tricesium hexafluoroaluminate in I4/m, #87 by r²SCAN -> volume 19.9 Å³ per atom; vs observed: Cs3AlF6 (Fm-3m): volume 20.26 Å³/atom (diffraction)
Ti2CdBr4 in C2/m, #12 by rev-vdW-DF2 -> volume 28.2 Å³ per atom
MgPbSnSe3 in P3m1, #156 by LDA -> volume 24.4 Å³ per atom
TaW3Cu2 in Cmmm, #65 by MACE-MPA-0 (machine-learned potential) -> volume 15.1 Å³ per atom
SrLiSeF in P4/nmm, #129 by HSE06 -> volume 19.1 Å³ per atom
Zn6S5Se in R3m, #160 by Stillinger-Weber (force field) -> volume 20.3 Å³ per atom
RuMo3 in P2_1/m, #11 by PBEsol -> volume 15.0 Å³ per atom
Ni2Cu7Sn3 in P3m1, at 5 GPa by r²SCAN -> volume 13.2 Å³ per atom